compound; symmetry; case; method; remark; result; observed
Al2 Sc1 Ta1 (100) surface; Pmn21; 5.7 Å thick film; BLYP; doubtful: it includes the strain energy of another functional's geometry; surface energy 1.06 J/m2; -
GeBi2Te4; R-3m; neutral Cu interstitial, 28-atom cell; rVV10; -; largest shift of a host atom 0.685 Å; -
alpha-quartz SiO2 (0001) surface; P3221; 5.5 Å thick film; DFT-PBEsol; -; electron affinity 4.74 eV; SiO2 (phase not stated): electron affinity 0.9 eV
La2 Na2 O1 Sb2 (100) surface; Imm2; 4.7 Å thick film; MACE-MPA-0 (machine-learned potential); -; surface energy 0.50 J/m2; -
Cu; -; (001) thin film, approximately 11 Å thick, with Pt on the outermost Cu sites; DFT-PBEsol; -; "mean distance to the nearest neighbour 2.528 Å; height between the outermost atoms 9.269 Å; distance from a replaced site to the nearest atom of the rest of the film 2.648 Å"; -
Bi2 O2 Se1 (101) surface; I4/mmm; 7.5 Å thick film; PBE+D3(BJ); -; ionization energy 4.74 eV; Bi2 O2 Se1 (I4/mmm): ionisation energy 5.1 eV (n-type, valence band level)
Al5 Ga1 N6 (10-10) surface; P31m; 4.7 Å thick film; HSE06@PBE; -; electron affinity 3.10 eV; -
B4PN3; P-43m; neutral P-on-N antisite, 64-atom cell; HSE06@PBE; -; "computed widest gap near the Fermi level 2.527 eV; computed gap between filled and empty levels 2.527 eV"; -
Mn1 S1; R-3m; neutral interstitial oxygen atom, supercell of 28 atoms; DFT-PBEsol; doubtful: the moment doesn't fit the electron count, so bands are partly filled on this k-mesh; "net spin moment of the cell 1.566 μB; largest spin moment on one atom 3.973 μB"; -
Hf4N3; I4/mmm; (100) surface, 11.3 Å film; DFT-PBEsol; doubtful: it includes the strain energy of another functional's geometry; surface energy 1.93 J/m2; -
Al3 Zr1; C2/m; hafnium on the zirconium site, substituted fraction x = 1/8; DFT-PBEsol; -; density of states within about 0.4 eV of the Fermi level 0.273 states/eV per atom; -
lonsdaleite (C); -; (0001)-oriented surface, 6.2-Å-thick slab passivated with hydrogen; LAK; -; electron affinity 0.63 eV; -
MgO; -; (110) film, about 10 Å thick, with Zn for the outermost Mg; HSE06@PBE; -; computed smallest direct gap 2.921 eV; -
Na3K2F5; R-3m; -; DFT-PBEsol; -; "lattice constant a 3.449 Å; lattice constant c 42.86 Å"; -
B1 N1; P-6m2; neutral vacancy on the nitrogen sublattice (site 1 of 2), supercell of 36 atoms; B3LYP; -; "computed widest gap near the Fermi level 2.979 eV; computed gap between filled and empty levels 1.092 eV; net spin moment of the cell 0.998 μB; largest spin moment on one atom 0.100 μB"; undoped B1 N1 (P-6m2): optical gap 6.04 eV (deep-UV cryogenic micro-photoluminescence of the exciton)
Co4 Cu7 Si1; P-43m; -; DFT-PBE; -; computed band gap 0.00 eV; -
rhombohedral WS2; -; freestanding sheet, 2 layers thick; LDA+SOC; doubtful; electron affinity 4.20 eV; -
Pd1 Se1; P42/m; antimony on the palladium site (site 3 of 3), substituted fraction x = 1/16; DFT-PBE; -; density of states within about 0.4 eV of the Fermi level 0.247 states/eV per atom; -
Mg1 Se1 Sr1 Te1 (11-20) surface; R3m; 6.5 Å thick film; AM05; -; electron affinity 2.00 eV; -
NbWS3Se; -; Cl substituting for Se in a sheet, 16.7% Cl; GFN1-xTB (tight binding); -; density of states within about 0.4 eV of the Fermi level 0.481 states/eV per atom; -
Bi1 Sb1 Se3; R3m; freestanding sheet, 1L; DFT-HSE06; doubtful; ionization energy 6.09 eV; -
zinc-blende MgSe (110) surface; F-43m; 8.4 Å thick film; HSE06@PBE; -; electron affinity 3.22 eV; -
Re1 Te2 (110) surface; Pa-3; 4.6 Å thick film; DFT-PBEsol; -; work function 4.39 eV; -
Hf1 Si1 Ti1 (001) surface; Cmcm; 10.7 Å thick film; DFT-PBE; -; work function 3.47 eV; -
Lu1 Ni4 P2 (001) surface; P42/mnm; 3.5 Å thick film; MACE-MPA-0 (machine-learned potential); -; surface energy 1.73 J/m2; -
MgCdZn3O5; R3m; -; SevenNet-0 (machine-learned potential); -; bulk modulus 116 GPa; -
Ge2 Ir1 Ru1 (010) surface; Pmn21; 17.6 Å thick film; DFT-PBEsol; -; "mean distance to the nearest neighbour 2.477 Å; distance between the film's outermost nuclei 16.72 Å; shortest distance between two atoms 2.448 Å"; -
Si4Ge3C; P-43m; -; WC; doubtful: it includes the strain energy of another functional's geometry; energy of mixing from SiGe and SiC in the F-43m structure 253.4 meV/atom; -
TiO2(B); C2/m; (100)-oriented surface, 5.9 Å thick film; DFT-PBE; -; "mean distance to the nearest neighbour 1.855 Å; distance between the film's outermost nuclei 4.112 Å; shortest distance between two atoms 1.805 Å"; -
Mo2 W1 (010) surface; Cmmm; 6.6 Å thick film; r2SCAN+rVV10; -; density of states within about 0.2 eV of the Fermi level 0.748 states/eV per atom; -
HfSnO4; P21/m; (100) surface, 11.3 Å film; DFT (LDA); -; electron affinity 5.18 eV; -
Ga3 Rb1; F222; tin on the gallium site (4-fold site), substituted fraction x = 1/18; DFT-PBE; -; computed widest gap near the Fermi level 0.232 eV; -